Formula	Space group	System	Method	Mean atomic volume [Å³/atom]	measured
La2ZnGa3	Fmmm	-	r2SCAN meta-GGA	23.9	-
Mg5O2(AsO4)2	P-1	no spin	r2SCAN+U+rVV10	11.3	-
delafossite CuInO2	R-3m	-	r2SCAN meta-GGA	13.7	volume 13.60 Å³/atom (diffraction)
FeSiO3	C2/c	-	HSE06 hybrid DFT	11.3	FeSiO3 (Pbca): volume 10.94 Å³/atom (297 K, diffraction)